crystal & symmetry & case & method & remark & result & experiment \\
\hline
Ga4BAs5 & R3m & -1% uniaxial strain along [11-20] & DFT (r2SCAN) & - & lowest optical phonon frequency at Γ (imaginary shown as negative) 48.69 cm⁻¹ & - \\
LuInB2O6 & R-3 & - & DFT (r2SCAN) & - & bulk modulus B 166 GPa & - \\
Nb2Mo3Al & R-3m & - & DFT (PBEsol) & - & electronic DOS in a window of about ±0.2 eV centered on the Fermi energy 0.488 states/eV per atom; G_Hill 88.18 GPa; isotropic Young's modulus in the Voigt–Reuss–Hill (VRH) scheme 232.7 GPa; elastic constant C11 355.7 GPa; elastic constant C12 199.0 GPa; elastic constant C13 118.9 GPa & - \\
VZnBr4 & C2/m & on the lattice of VCdBr4 & PBEsol+DMFT & - & maximum long-time d-shell magnetic moment in the paramagnetic phase 2.996 μ_B; largest equal-time local magnetic moment of any d shell 3.082 μ_B & - \\
Pb3Sn2S2Se3 & R3m & - & DFT (r2SCAN) & doubtful: the gap is so narrow that the bands may be inverted & direction-averaged hole mass m_h (harmonic mean) 0.084 mₑ & - \\
Hg4SeS3 & P-43m & - & DFT (PBEsol) & - & crystal density 7.694 g/cc; average distance from each atom to its closest neighbor 2.568 Å; cell length a 5.953 Å; mean bond length at the Se site for 4-fold coordination 2.641 Å; mean bond length at the S site for 4-fold coordination 2.557 Å & - \\
Cd4ZnS3Se2 & Imm2 & - & GLLB-SC & - & theoretical band gap 1.72 eV & - \\
Zr2NiPb & P21/m & - & MACE-MPA-0 (machine-learned potential) & doubtful: it relaxed to a cell whose proportions differ from the given one's by over 8%; without LO-TO splitting & ω_max(Γ) 155 cm⁻¹ & - \\
Cs2WO2S2 & C2/c & -2.25% biaxial strain in the (001) plane & PET-OMat-S (machine-learned potential) & - & E_strain 1.821 meV per atom; direction-averaged in-plane stress σ_ip (positive for tension) -0.406 GPa & - \\
Al4N3P & P3m1 & - & DFT (r2SCAN) & - & lowest optical phonon frequency at Γ (imaginary shown as negative) 111.3 cm⁻¹ & - \\
GaSiO3 & P-31m & - & DFT (PBEsol) & - & elastic constant C13 69.45 GPa; elastic constant C33 208.4 GPa; elastic constant C44 41.33 GPa; Poisson's ratio (Voigt–Reuss–Hill average) 0.287; polycrystalline longitudinal elastic wave velocity v_l 7.659 km/s; speed of sound (shear waves, polycrystal) 4.186 km/s & - \\
bcc elemental barium & - & - & DFT (LDA) & - & electronic DOS in a window of about ±0.2 eV centered on the Fermi energy 1.235 states/eV per atom; mean carrier speed at the Fermi energy 4.075 10⁵ m/s & - \\
CdI2-type silicon(IV) sulfide & P-3m1 & - & PET-OMat-S+D3(BJ) (machine-learned potential) & - & volume 17.9 A^3/atom & SiS2 (I-42d): volume = 21.34 Å³/atom (diffraction) \\
Ga4PAs2Sb & I-42m & - & PET-OMat-S (machine-learned potential) & without LO-TO splitting & ω_max(Γ) 331 cm⁻¹ & - \\
AuGaTe2 & I-42d & - & DFT (PBEsol) & - & ΔE_f -0.18 eV atom⁻¹ & - \\
YZrTi2P2 & I4mm & on the lattice of ScZrTi2P2 & PBEsol+U+SOC & - & electronic DOS in a window of about ±0.2 eV centered on the Fermi energy 0.697 states/eV per atom & - \\
Hg2TiSe2S2 & Fmm2 & - & rVV10 & doubtful: it includes the strain energy of another functional's geometry & ΔE_f -0.50 eV atom⁻¹ & - \\
Rb2CaBrClI2 & Immm & - & DFT (PBEsol) & - & average electron effective mass 0.33 mₑ & - \\
Pd7Tl & I4/mmm & - & GFN1-xTB (tight binding) & - & lowest optical phonon frequency at Γ (imaginary shown as negative) 53.63 cm⁻¹ & - \\
CaPdGa2Pb & I4mm & - & PET-OMat-S (machine-learned potential) & - & G_Hill 15.88 GPa; isotropic Young's modulus in the Voigt–Reuss–Hill (VRH) scheme 43.33 GPa; elastic constant C11 62.73 GPa; elastic constant C12 43.63 GPa; elastic constant C13 47.66 GPa; elastic constant C33 84.91 GPa & - \\
SrNiLiGa & R3m & - & DFT (LDA) & doubtful: it includes the strain energy of another functional's geometry & ΔE_f -0.27 eV atom⁻¹ & - \\
Ag2GaAlSe4 & I-42m & - & DFT (PBEsol) & - & bulk modulus B 61 GPa & - \\
Cd2HfO4 & C2/m & - & DFT (PBEsol) & - & volume 13.4 A^3/atom & - \\
nickel digermanide & Pnnm & - & MS-PBEl & - & volume 15.1 A^3/atom & - \\
TiNbCu2 & P4/mmm & - & DFT (LDA) & - & electronic DOS in a window of about ±0.2 eV centered on the Fermi energy 0.920 states/eV per atom; mean carrier speed at the Fermi energy 4.246 10⁵ m/s & - \\
Mo2Ge & P4/nmm & on the lattice of Ti2Ge & hybrid DFT (HSE06) & - & lowest optical phonon frequency at Γ (imaginary shown as negative) 98.44 cm⁻¹ & - \\
Al2Si2O7 & C2/m & - & MACE-MPA-0 (machine-learned potential) & - & Debye temperature Θ_D from the average sound velocity 667.4 K & - \\
YHfSbO6 & P312 & - & DFT (r2SCAN) & without LO-TO splitting & ω_max(Γ) 672 cm⁻¹ & - \\
Ti3TaGa2C2 & P3m1 & - & r²SCAN+D3(BJ)-ATM+SOC & - & theoretical band gap 0.00 eV & - \\
HfIr3 & Pm-3m & - & r²SCAN+rVV10 & - & electronic DOS in a window of about ±0.4 eV centered on the Fermi energy 0.695 states/eV per atom & - \\
MgZn2F6 & P-31m & at 12 GPa & hybrid DFT (HSE06) & - & theoretical E_g (direct) 7.811 eV & - \\
LaPt2CuSi2 & P-3m1 & on the lattice of LaPt2PdSi2 & DFT (r2SCAN) & - & electronic DOS in a window of about ±0.2 eV centered on the Fermi energy 0.486 states/eV per atom; direction-averaged ω_p 5.487 eV; basal-plane Drude plasma energy ħω_p 6.293 eV; c-axis Drude plasma frequency 3.338 eV; direction-averaged resistivity scaling figure of merit (ρ_0λ) 11.39 10⁻¹⁶ Ω m²; in-plane ρ_0 × λ (⊥ c) 9.233 10⁻¹⁶ Ω m² & - \\